DFT results

Compound, Symmetry, Case, experimental value, Method, Remark, Highest-frequency Γ mode without LO–TO splitting [cm^-1]
xenotime-type LuO4P, -, uniaxial [001] strain of -3%, "unstrained LuO4P (I41/amd): highest zone-centre phonon 1069 cm⁻¹ (single crystal, polarized micro-Raman at room temperature)", PBEsol, without LO-TO splitting, 1063
N, "P63/mmc, no. 194", uniaxial [11-20] strain of +4.5%, unstrained N2 (Pa-3): highest zone-centre phonon 2328 cm⁻¹ (Raman), LDA, without LO-TO splitting, 2290
Al3AsPSb, "C222, no. 21", uniaxial [010] strain of -1%, -, r2SCAN, without LO-TO splitting, 406
NiPtW, "P4/nmm, no. 129", -, -, r2SCAN, without LO-TO splitting, 268
Mg2CdZn2Te5, I-4m2, -, -, r2SCAN+D4, without LO-TO splitting, 300
Cs2La2SSe3, "P3m1, no. 156", (0001) plane strained biaxially by -0.75%, -, r2SCAN, without LO-TO splitting, 236
ScYN2, Pmmm, -, -, PBEsol, without LO-TO splitting, 600
ordered Sc0.25In0.75N, "P-43m, no. 215", -, -, PBEsol, without LO-TO splitting, 608